DFT results

Calculations on a gallium-on-lead substitution ($\mathrm{Ga_{Pb}}$) (next to 2 S, 1 Se and 3 Te) in Pb$_{8}$S$_{3}$SeTe$_{4}$ in R$\bar{3}$m (1 in 16) with r²SCAN yield a unit-cell edge length a of 8.855 Å, a lattice parameter c of 21.63 Å, an avg. dopant–NN distance (6 neighbors) of 2.965 Å and a volumetric strain based on volume per atom of -0.899 %.
With r²SCAN, we obtain for Nb$_{2}$Si$_{3}$C$_{5}$ in P3m1 a unit-cell edge length a of 3.174 Å and a lattice parameter c of 13.64 Å.
Calculations on Ta$_{2}$Nb$_{5}$Co$_{6}$ in R$\bar{3}$m with r²SCAN yield a unit-cell edge length a of 4.934 Å, a lattice parameter c of 26.07 Å, a density of 10.70 g cm⁻³, an average nearest-neighbor distance ⟨d$_{NN}$⟩ of 2.542 Å and a shortest interatomic distance of 2.410 Å.
With r2SCAN+D3(BJ), we obtain for CaP$_{2}$O$_{4}$H$_{4}$ in C2/c a unit-cell edge length a of 14.84 Å, a b-axis lattice constant of 5.671 Å and a lattice parameter c of 6.517 Å.
Calculations on Au substituting for Cu in Ni2CuAl3 in P4/mmm (1 in 4) with r²SCAN yield a unit-cell edge length a of 2.897 Å, a lattice parameter c of 8.850 Å, an avg. dopant–NN distance (14 neighbors) of 2.767 Å and a volumetric strain based on volume per atom of 2.352 %.
With GGA-PBEsol, we obtain for FeCo$_{2}$Ni in P3m1 (remark: doubtful) a unit-cell edge length a of 2.451 Å and a lattice parameter c of 23.88 Å.
Calculations on Cd$_{8}$S$_{3}$Se$_{5}$ in P3m1 with r²SCAN yield a unit-cell edge length a of 4.272 Å and a lattice parameter c of 27.86 Å.
With GGA-PBEsol, we obtain for Ir$_{2}$Co$_{3}$Rh in Pmm2 a unit-cell edge length a of 2.629 Å, a b-axis lattice constant of 3.611 Å, a lattice parameter c of 7.737 Å, a density of 15.02 g cm⁻³, an average nearest-neighbor distance ⟨d$_{NN}$⟩ of 2.509 Å and an average distance between Rh and its 12 nearest neighbours of 2.577 Å.
With r²SCAN, we obtain for Sn substituting for V in LiVN2 in I-42d (1 in 10) a unit-cell edge length a of 4.646 Å, a lattice parameter c of 8.511 Å, an avg. dopant–NN distance (4 neighbors) of 2.039 Å and a volumetric strain based on volume per atom of 2.138 %.
With r²SCAN, we obtain for Sr substituting for Ca in Ca2RhAgN in P4/mmm (1 in 12) a unit-cell edge length a of 5.058 Å, a lattice parameter c of 3.793 Å, an avg. dopant–NN distance (2 neighbors) of 2.628 Å and a volumetric strain based on volume per atom of 1.356 %.
Calculations on an oxygen-on-nitrogen substitution ($\mathrm{O_{N}}$) (next to 6 Zr) in HfZr$_{3}$N$_{4}$ in P4/mmm (1 in 16) with r²SCAN yield a unit-cell edge length a of 3.232 Å, a lattice parameter c of 9.149 Å, an avg. dopant–NN distance (6 neighbors) of 2.353 Å and a volumetric strain based on volume per atom of 0.056 %.
Calculations on a manganese-on-tin substitution ($\mathrm{Mn_{Sn}}$) in Ti$_{5}$Sn$_{3}$ in P6$_{3}$/mcm (1 in 12) with r²SCAN yield a unit-cell edge length a of 8.001 Å, a lattice parameter c of 5.407 Å, an avg. dopant–NN distance (11 neighbors) of 2.778 Å and a volumetric strain based on volume per atom of -1.403 %.
With r²SCAN, we obtain for Mg2Cd3Se5 in Cm a unit-cell edge length a of 14.21 Å, a b-axis lattice constant of 4.289 Å and a lattice parameter c of 10.48 Å.
With r²SCAN, we obtain for B2 PdCu in Pm-3m a unit-cell edge length a of 2.984 Å. In the lab, it shows a = 2.988 Å (CsCl type).
With r²SCAN, we obtain for YSc4In3N8 in Cm a unit-cell edge length a of 10.30 Å, a b-axis lattice constant of 4.630 Å and a lattice parameter c of 9.205 Å.
With r²SCAN, we obtain for AuAgC$_{4}$N$_{4}$ in P2/c a unit-cell edge length a of 6.073 Å, a b-axis lattice constant of 5.244 Å and a lattice parameter c of 13.07 Å.
With r²SCAN, we obtain for SrPtCuAs$_{2}$ in P4/nmm a unit-cell edge length a of 4.396 Å and a lattice parameter c of 10.10 Å.
With r²SCAN, we obtain for RhCu$_{2}$Al$_{3}$ in P$\bar{3}$m1 a unit-cell edge length a of 4.184 Å and a lattice parameter c of 5.159 Å.
With GGA-PBEsol, we obtain for BaAg$_{2}$Te$_{2}$ in Pnma a unit-cell edge length a of 10.81 Å, a b-axis lattice constant of 4.576 Å, a lattice parameter c of 11.63 Å, a density of 7.026 g cm⁻³, an average nearest-neighbor distance ⟨d$_{NN}$⟩ of 2.907 Å and a shortest interatomic distance of 2.761 Å. In the lab, it shows a = 10.89, b = 4.608, c = 11.813 Å (on the paper's own axes).
With r²SCAN, we obtain for a sulfur-on-oxygen substitution ($\mathrm{S_{O}}$) (next to 1 H and 1 P) in ferroelectric RDP (rubidium dihydrogen phosphate) (1 in 16) a unit-cell edge length a of 11.34 Å, a b-axis lattice constant of 10.58 Å, a lattice parameter c of 7.427 Å and a volumetric strain based on volume per atom of 4.707 %.
With r²SCAN, we obtain for a nitrogen-on-oxygen substitution ($\mathrm{N_{O}}$) (next to 1 Ti) in Sr$_{3}$Ti$_{2}$O$_{6}$ in I4/mmm (16.7% N) a unit-cell edge length a of 3.913 Å, a lattice parameter c of 20.28 Å, a mean distance between the dopant and the closest atom of 1.799 Å and a volumetric strain based on volume per atom of 1.277 %.
With r²SCAN, we obtain for Cl substituting for P (next to 4 Sc, 4 Ti and 1 Zr) in ScZrTi2P2 in I4mm (1 in 10) a unit-cell edge length a of 3.704 Å, a lattice parameter c of 14.45 Å, an avg. dopant–NN distance (9 neighbors) of 2.736 Å and a volumetric strain based on volume per atom of 0.024 %.
Calculations on an indium-on-copper substitution ($\mathrm{In_{Cu}}$) in CuBS$_{2}$ in I$\bar{4}$2d (1 in 10) with r²SCAN yield a unit-cell edge length a of 5.092 Å, a lattice parameter c of 8.985 Å, an avg. dopant–NN distance (4 neighbors) of 2.677 Å and a volumetric strain based on volume per atom of 3.573 %.
With r2SCAN+D3(BJ), we obtain for an arsenic-on-sulfur substitution ($\mathrm{As_{S}}$) in LuSBr in Pmmn (1 in 8) a unit-cell edge length a of 3.967 Å, a b-axis lattice constant of 5.315 Å, a lattice parameter c of 7.899 Å, an avg. dopant–NN distance (4 neighbors) of 2.781 Å and a volumetric strain based on volume per atom of 0.255 %.
With r²SCAN, we obtain for S substituting for O (next to 1 Ir) in La2IrO5 in I-4 (1 in 20) a unit-cell edge length a of 9.199 Å, a lattice parameter c of 5.810 Å, a mean distance between the dopant and the closest atom of 1.715 Å and a volumetric strain based on volume per atom of 3.056 %.
Calculations on Fe substituting for Zn (site 2 of 2) in HZn2BO4 in P21 (1 in 8) with HSE yield a unit-cell edge length a of 5.834 Å, a b-axis lattice constant of 4.936 Å, a lattice parameter c of 7.093 Å, an avg. dopant–NN distance (4 neighbors) of 2.003 Å and a volumetric strain based on volume per atom of 0.585 %.
With r²SCAN, we obtain for a thallium-on-cadmium substitution ($\mathrm{Tl_{Cd}}$) in AgCuCdSiS$_{4}$ in I$\bar{4}$ (1 in 4) a unit-cell edge length a of 5.644 Å, a lattice parameter c of 10.48 Å, an avg. dopant–NN distance (4 neighbors) of 2.758 Å and a volumetric strain based on volume per atom of 1.522 %.
Calculations on Sb substituting for S in AgCuHgSiS4 in I-4 (1 in 16) with r²SCAN yield a unit-cell edge length a of 5.616 Å, a lattice parameter c of 10.74 Å, an avg. dopant–NN distance (4 neighbors) of 2.616 Å and a volumetric strain based on volume per atom of 2.247 %.
Calculations on a lithium-on-sodium substitution ($\mathrm{Li_{Na}}$) in RbNa$_{2}$AuO$_{2}$ in Pnnm (1 in 16) with r²SCAN yield a unit-cell edge length a of 5.606 Å, a b-axis lattice constant of 9.849 Å, a lattice parameter c of 4.027 Å, an avg. dopant–NN distance (3 neighbors) of 2.004 Å and a volumetric strain based on volume per atom of -1.376 %.
Calculations on BiInTe3 in P-1 with r2SCAN+D3(BJ) yield a unit-cell edge length a of 4.389 Å, a b-axis lattice constant of 8.660 Å and a lattice parameter c of 10.89 Å.
Calculations on a nickel-on-gold substitution ($\mathrm{Ni_{Au}}$) (site 5 of 6) in LaAu$_{10}$Ag$_{2}$ in P$\bar{1}$ (1 in 20) with r²SCAN yield a unit-cell edge length a of 5.551 Å, a b-axis lattice constant of 7.233 Å, a lattice parameter c of 7.220 Å and a volumetric strain based on volume per atom of -0.784 %.
Calculations on Pb substituting for Pt in Ca2PtNiN in P4/mmm (1 in 6) with r²SCAN yield a unit-cell edge length a of 5.011 Å, a lattice parameter c of 3.517 Å, an avg. dopant–NN distance (8 neighbors) of 3.174 Å and a volumetric strain based on volume per atom of 2.121 %.